Computed values

| crystal | symmetry | system | method | remark | result | expt. |
|---|---|---|---|---|---|---|
| tetragonal Ni2PtGa | P4/mmm, no. 123 | - | DFT (r2SCAN) | - | net magnetic moment 0.24 μB per atom | - |
| orthorhombic Ba2CaP2 | Ibam, no. 72 | - | the RPA on formation and cohesion (on r2SCAN's orbitals) | - | formation energy by the RPA -1.22 eV per atom; cohesive energy by the RPA 3.59 eV per atom | - |
| bct Fe3B | - | - | PBEsol+DMFT at 600 K with a fixed double counting | - | magnetic ions' share of the states at the poorer edge of the gap by DMFT, taken as 0 if there is no gap or a wide band sets it 0.00 % | - |
| Cu3Au-type Ni3In | - | compare: mixture | RPBE | - | volume in RPBE 13.52 Å³ per atom; formation energy in RPBE -0.029 eV per atom; largest moment on an atom in RPBE 0.28 μB | Ni3In (P63/mmc): formation enthalpy = -46.93 kJ/mol (298.15 K, experimental value quoted from Schmid) |
| tetragonal AgZn2GaS4 | I-42m, no. 121 | - | a photovoltaic cell's simulation (drift-diffusion, with HSE06's gap and AMSET on r2SCAN's bands) | - | cell efficiency under the lamp 1.83 %; fill factor under the lamp 82 %; short-circuit current per watt under the lamp 14 mA/W; open-circuit voltage under the lamp 1.63 V | - |
| cubic LiPtH3 | Pm-3m, no. 221 | - | DFT (r2SCAN) | - | bulk modulus 107 GPa | - |
| orthorhombic NaPtPb2 | Cmcm, no. 63 | - | derived from VASP (r2SCAN) and from the RPA on formation and cohesion (on r2SCAN's orbitals) | - | disagreement between the RPA's formation energy and the functional's 0.058 eV per atom | - |
| tetragonal Li2BeI4 | I-4, no. 82 | - | r2SCAN+rVV10 | - | theoretical band gap 4.39 eV | - |
| orthorhombic LaNi2GeH (170) surface | Cmcm, no. 63 | spin-restricted | DFT (r2SCAN) | perhaps lowered by a distortion | surface energy 1.12 J/m² | - |
| T-type Yb2S3 | - | - | DFT (r2SCAN) | - | density 5.96 g/cm³; energy above competing phases 72 meV/atom; cohesive energy 4.60 eV/atom | Yb2S3 (rhombohedral, R-3c): density = 6.04 g/cm³ (theoretical density) |
| trigonal Al2VTe4 | P-3m1, no. 164 | - | r2SCAN+rVV10 | - | net magnetic moment 0.00 μB per atom | - |
| tetragonal Mg3Rh5B2 (310) surface | P4/mbm, no. 127 | - | DFT (r2SCAN) | - | surface energy 1.86 J/m² | - |
| monoclinic Y2VO5 | C2/c, no. 15 | - | hybrid DFT (HSE06) | the magnetic order is undecided | net magnetic moment 0.12 μB per atom | - |
| orthorhombic RbFeF4 | Pmmn, no. 59 | - | PBEsol+DMFT at 600 K, paramagnetic | - | largest instantaneous local moment along one axis by DMFT 4.82 μB; paramagnet's largest lasting local moment along one axis by DMFT 4.80 μB; gap of the paramagnet by DMFT 4.9 eV | - |
| monoclinic BaAl4Se7 | Pc, no. 7 | - | DFT (r2SCAN) | - | bulk modulus 32 GPa | - |
| monoclinic Co(NO3)2·2H2O | P21/c, no. 14 | - | r2SCAN+U+rVV10 | - | volume 9.3 Å³ per atom | - |
| rhombohedral SrCeN2 | R-3m, no. 166 | - | DFT (r2SCAN) | - | shear modulus 64 GPa; Young's modulus 163 GPa | - |
| monoclinic Ta2Cr3B4 | C2/m, no. 12 | double counting: fixed, bands: r2scan, kelvin: 600 | r2SCAN+DMFT at 600 K with a fixed double counting, paramagnetic | - | paramagnet's gap by DMFT 0.0 eV; mass enhancement by DMFT 1.27; electronic heat capacity coefficient γ by DMFT, per formula unit 16.7 mJ/(mol K²); paramagnet's largest lasting local moment along one axis by DMFT 0.31 μB; largest instantaneous local moment along one axis by DMFT 1.91 μB | - |
| Zr2Zn | I4/mmm | - | DFT (r2SCAN) | - | density 6.72 g/cm³; energy above competing phases 18 meV/atom; cohesive energy 4.48 eV/atom; states at Fermi level 0.945 per eV per atom | - |
| orthorhombic Y3Co4 | Immm, no. 71 | - | DFT (r2SCAN) | - | shear modulus 38 GPa; Young's modulus 98 GPa | - |
| tetragonal CaIr2Ge2 | I4/mmm, no. 139 | - | DFT (r2SCAN) | - | net magnetic moment 0.00 μB per atom | - |
| orthorhombic AgCu2PS4 | Pmn21, no. 31 | - | DFT (r2SCAN) | - | energy to give off solid S 0.51 eV per S atom; mass that the first step gives off as S 12.0 % | - |
| tetragonal GaTh5Se4 | I4/m, no. 87 | - | DFT (r2SCAN) | - | volume 26.9 Å³ per atom | - |
| Ni4Ir | I4/mmm | - | r2SCAN with spin-orbit coupling in second variation | - | orbital moment of the most magnetic atom in r2SCAN 0.053 μB | - |
| monoclinic BiScO4 | P2/c, no. 13 | - | derived from our DFT code (r2SCAN) and from the RPA on formation and cohesion (on r2SCAN's orbitals) | - | disagreement between the RPA's formation energy and the functional's 0.013 eV per atom | - |
| cobaltite (CoAsS) | - | - | DFT (r2SCAN) | - | density 6.39 g/cm³; energy above competing phases 6 meV/atom | density = 6.3 g/cm³ (cobaltite, specific gravity) |
| orthorhombic Co2Mn3O8 | Pmn21, no. 31 | transition: Curie | HSE06 fit to orders, Monte Carlo | - | Curie temperature by the fit to orders in HSE06 134 K | - |
| rhombohedral SiAsTe3 (0001) surface | R-3, no. 148 | - | r2SCAN+rVV10 | - | surface energy 0.15 J/m² | - |
| OsAl2 | I4/mmm | - | DFT (r2SCAN) | - | formation energy -0.63 eV per atom | - |
| tetragonal ordered In0.75Al0.25P | I-42m, no. 121 | - | DFT (r2SCAN) | - | shear modulus 38 GPa; Young's modulus 97 GPa | - |
| orthorhombic WOsBe | Ima2, no. 46 | - | r2SCAN, quasi-harmonic to first order | - | mean linear thermal expansion at 300 K by r2SCAN 5.5 10⁻⁶/K; mean linear thermal expansion from 300 to 1000 K by r2SCAN 6.2 10⁻⁶/K; mean Grüneisen parameter at 300 K by r2SCAN 1.83; thermal pressure coefficient at 300 K by r2SCAN 5.12 MPa/K; thermal expansion along a at 300 K by r2SCAN 5.5 10⁻⁶/K; thermal expansion along b at 300 K by r2SCAN 5.6 10⁻⁶/K | - |
| hexagonal Rb2Te2 | P-62m, no. 189 | - | hybrid DFT (HSE06) | - | theoretical least direct gap 1.75 eV | - |